Computed values

| Compound | Symmetry | System | Method | Remark | Result | experiment |
|---|---|---|---|---|---|---|
| skippenite (Bi2Se2Te) | - | Ag atom occupying a Bi lattice site, 1 out of 14 | r2SCAN+rVV10 | doubtful | substitution energy 1.78 eV | - |
| FrCuO | Cmcm | F atom occupying an O lattice site, x_F = 8.33% | r2SCAN meta-GGA | - | lattice constant a 6.205 Å; lattice constant b 10.59 Å; lattice constant c 4.998 Å; mean distance from the doped site to its 2 nearest neighbours 1.967 Å; change in volume per atom 0.876 % | - |
| Cs2SnCl2At2 | I4/mmm | Ga substituting for Sn, 1 in 5 | r2SCAN+D3(BJ) | - | substitution energy 0.58 eV | - |
| Cu3PSe4 | Pmn21 | C substituting for Se (site 2 of 3), 1 in 16 | HSE06 hybrid DFT | - | computed widest gap near the Fermi level 0.605 eV; computed gap between filled and empty levels 0.059 eV | undoped Cu3PSe4 (Pmn21): band gap = 1.35 eV (optical band gap) |
| VIn2AlO6 | R3 | - | r2SCAN+rVV10 | - | largest spin moment on one atom 1.633 μB | - |
| ordered Hf0.5Zr0.5SnS4 | I-4m2 | (1 0 0) facet, 12.5-Å-thick slab | DFT (PBEsol) | - | ionization potential 5.98 eV | - |
| HfSeH2 | R3m | neutral vacancy on the H sublattice (site 1 of 2), 32-atom cell, μi = μi(pure element) | HSE06 hybrid DFT | doubtful: it includes the strain energy of another functional's geometry | formation energy 0.82 eV | - |
| HgZn2SSe2 | Cm | I atom occupying a Se lattice site (next to 2 Hg and 2 Zn), 1 out of 12 | HSE06 hybrid DFT | - | computed widest gap near the Fermi level 1.318 eV; computed gap between filled and empty levels 0.000 eV | - |
| ordered WS1.5Se0.5 | P2_1/m | two-dimensional crystal, 1L | rev-vdW-DF2 | doubtful | ionization potential 5.94 eV | - |
| FeSbTe | P2_1/c | (0 0 1) facet, 17.6-Å-thick slab | DFT (PBEsol) | - | surface energy 0.93 J/m² | - |
| HfZr2Pd | P4/mmm | neutral vacancy on the Hf sublattice, 32-atom cell, μi = μi(pure element) | r2SCAN-L | doubtful: it includes the strain energy of another functional's geometry | formation energy 2.79 eV | - |
| TiCu2Al | P4mm | neutral vacancy on the Ti sublattice (site 1 of 3), cell size N_atoms = 48 | r2SCAN meta-GGA | - | density of states within about 0.4 eV of the Fermi level 0.386 states/eV per atom | - |
| Fe15Pd | Pm-3m | neutral vacancy on the Fe sublattice (site 2 of 4), cell size N_atoms = 32 | r2SCAN meta-GGA | - | density of states within about 0.4 eV of the Fermi level 0.630 states/eV per atom; spin polarisation near the Fermi level -60.61 %; net spin moment of the cell 79.7 μB; largest spin moment on one atom 3.010 μB | - |
| HfPt8 | C2/m | - | optPBE-vdW | - | density of states within about 0.4 eV of the Fermi level 0.834 states/eV per atom | - |
| Cs2InCl5 | I4mm | neutral vacancy on the Cl sublattice (1-fold site), 32-atom cell, μi = μi(pure element) | WC | doubtful: it includes the strain energy of another functional's geometry | formation energy 3.04 eV | - |
| Sc4Rh2AuCu | R-3m | Ni atom occupying a Cu lattice site, 1 out of 4 | EV93 | - | density of states within about 0.4 eV of the Fermi level 0.644 states/eV per atom | - |